Simulation summary

compound  space group  case  functional  V/N [Å³/atom]  experiment
wurtzite beryllia  -  5 GPa  PBEsol  6.7  BeO (P63mc) at ambient pressure: volume 6.90 Å³/atom (diffraction)
Cd3HgTe4  P-43m  -  LDA  32.7  -
orthorhombic HfTiSiGe  Cmm2, no. 35  -  r2SCAN  16.8  -
hcp rhenium  P63/mmc, no. 194  5 GPa  PET-MAD-S 1.6 (machine-learned potential)  14.4  Re (P63/mmc) at ambient pressure: volume 14.71 Å³/atom (diffraction)
hexagonal TaHfN2  P-6m2, no. 187  -  PBEsol  10.9  -
cubic Mo2NbW  Fm-3m, no. 225  -  r2SCAN  16.2  -
zinc-blende beryllium sulphide  -  -  PBEsol  14.1  -
Cu  Fm-3m  +3% uniaxial strain along [111]  GFN1-xTB (tight binding)  14.1  unstrained Cu (Fm-3m): volume 11.81 Å³/atom (diffraction)